crystal & symmetry & theory & modulus of elasticity in shear [GPa] & E-modulus [GPa] & lab value \\
\hline
CoPt$_{8}$ & I4/mmm, tetragonal & DFT-r2SCAN & 87 & 235 & - \\
La3Al2I4 & P21/m & DFT-r2SCAN & 10 & 24 & - \\
ordered In$_{0.2}$Al$_{0.8}$As & I$\bar{4}$m2, tetragonal & r2SCAN+rVV10 & 41 & 103 & - \\
KAg$_{3}$Sn$_{4}$Ge$_{3}$Si$_{3}$As$_{12}$ & P1, triclinic & r2SCAN+rVV10 & 24 & 61 & - \\
Nb4MoC5 & R-3m & DFT-r2SCAN & 203 & 503 & - \\
PbLa$_{2}$O$_{5}$ & Pnma, orthorhombic & DFT-r2SCAN & 45 & 119 & - \\
Th$_{4}$GeTeSe$_{2}$ & P4/mmm, tetragonal & r2SCAN+rVV10 & 35 & 93 & - \\
Nb$_{2}$FeCo$_{3}$Sb$_{3}$ & Imm2, orthorhombic & DFT-r2SCAN & 76 & 196 & - \\
SnTe & Pnma & DFT-r2SCAN & 13 & 31 & SnTe (Fm-3m): shear modulus 20.8 GPa (isotropic average of measured elastic constants), Young's modulus 51.2 GPa (ultrasonic pulse echo) \\
NbW3 & Fm-3m & DFT-r2SCAN & 127 & 331 & - \\
TiIr$_{2}$Zn & Fm$\bar{3}$m, cubic & DFT-r2SCAN & 119 & 308 & - \\
MgCoCrS$_{4}$ & Imma, orthorhombic & DFT-r2SCAN & 39 & 103 & - \\
Zn$_{2}$SiS$_{2}$ & Cm, monoclinic & DFT-r2SCAN & 40 & 103 & - \\
alpha-Ta2C & P-3m1 & DFT-r2SCAN & 149 & 378 & - \\
Pd$_{3}$Cu$_{3}$Sn$_{2}$ & P$\bar{6}$m2, hexagonal & DFT-r2SCAN & 45 & 123 & - \\
Ru2Si & Pnma & DFT-r2SCAN & 110 & 291 & - \\